Q: What does HSE06@PBE give for Ga₃AlAs₄ (space group Amm2, orthorhombic) ([001] axis strained uniaxially by -4.5%)?
A: The calculated band gap is 0.99 eV.
In the lab, Ga0.75Al0.25As (alloy, F-43m) shows a band gap of 1.81 eV (film, 300 K, direct, reflectivity).

Task: estimate the GW (G0W0@PBE) result for AlBNP (space group P3m1, trigonal) (+2% (0001) biaxial strain, out-of-plane dimension fixed).
Answer: calculated band gap 2.13 eV

Task: estimate the HSE06@PBE result for AsF₅ (space group I4/m, tetragonal).
Answer: calculated band gap 5.77 eV

Task: estimate the GW (G0W0@PBE) result for InAlP2 (space group P-4m2) (-3% uniaxial strain along [001], other dimensions held).
Answer: calculated band gap 2.22 eV
Experimentally, In0.5Al0.5P (zincblende random alloy, F-43m) has a smallest direct gap of 2.6 eV (film, low-temperature optical absorption).

Q: What does optB88-vdW give for BaAgBi (space group P63/mmc) (at 1 GPa)?
A: The calculated band gap is 0.00 eV.

Task: estimate the LDA result for InGa₂N₂Bi (space group P3m1, trigonal).
Answer: calculated band gap 0.00 eV

Q: What does PBE0 give for WMoS₄ (space group P6̄m2, hexagonal) (+1.5% (0001) biaxial strain)?
A: The calculated band gap is 1.81 eV.
Experimentally, unstrained WMoS4 (alloy, P63/mmc) has a band gap of 1.4 eV (photoluminescence at ambient conditions).

Task: estimate the PBE0@PBE result for CsSrCl₃ (space group Cm, monoclinic).
Answer: calculated band gap 7.19 eV

Q: What does TPSS give for MoZr₂C₂N (space group P3m1, trigonal)?
A: The calculated band gap is 0.00 eV.

Q: What does PBEsol+D3(BJ) give for gamma-InSe?
A: The calculated band gap is 0.30 eV.
Measurements on it find a band gap of 1.25 eV (γ, single crystal, 298 K, PL peak energy, exfoliated multilayer flake about 20 nm thick, photoluminescence).

Task: estimate the GW (G0W0@PBE) result for BiSbSeTe₂ (space group R3m, rhombohedral) (remark: doubtful: the gap is so narrow that the bands may be crossed or inverted).
Answer: calculated band gap 0.12 eV

Task: estimate the SCAN result for HfZrN₂ (space group P4/mmm, tetragonal).
Answer: calculated band gap 0.00 eV